DFT results

Calculations on B2 LaZn with PBE yield a bulk modulus of 47 GPa.

Experimentally, Co (Fm-3m) has a bulk modulus of 187 GPa (fcc). With PBE, we obtain for Co in Fm-3m a bulk modulus of 211 GPa.

With MACE-MPA-0 (machine-learned potential), we obtain for RhAl in Pm-3m (same cell size and shape as NiAl) a bulk modulus of 342 GPa.

Calculations on CoCu in P-6m2 with SevenNet-l3i5 (machine-learned potential) yield a bulk modulus of 199 GPa.

With PET-OMat-S (machine-learned potential), we obtain for GeSi11 in R3 a bulk modulus of 85 GPa.

Calculations on ordered InSe0.5S0.5 in P-3m1 with PET-OMAD-S+D3(BJ) (machine-learned potential) yield a bulk modulus of 38 GPa.

With MACE-MPA-0 (machine-learned potential), we obtain for Li2AgP in P63/mmc a bulk modulus of 53 GPa.

Calculations on ordered Mg0.5Zn0.5I2 in P2/m with MACE-MPA-0+D3(BJ) (machine-learned potential) yield a bulk modulus of 20 GPa.

Calculations on GeCuPF in P4/mmm (same cell size and shape as SnCuPF) with PBEsol yield a bulk modulus of 43 GPa.

With MACE-MPA-0 (machine-learned potential), we obtain for ScBiFe2O6 in R3 a bulk modulus of 132 GPa.

With MACE-MPA-0 (machine-learned potential), we obtain for Ti6CN5 in C2/m a bulk modulus of 266 GPa.

Calculations on Al8P3NAs4 in R3m with GFN1-xTB (tight binding) yield a bulk modulus of 69 GPa.

With Stillinger-Weber (force field), we obtain for ordered CdS0.6Se0.4 in I-4m2 a bulk modulus of 58 GPa.

With MACE-MPA-0 (machine-learned potential), we obtain for LaRh2InSb in I4mm a bulk modulus of 76 GPa.

With Stillinger-Weber (force field), we obtain for Zn3SSeTe in P3m1 a bulk modulus of 93 GPa.

In the lab, Cu (Fm-3m) shows a bulk modulus of 137 GPa. With GFN1-xTB (tight binding), we obtain for hcp Cu a bulk modulus of 73 GPa.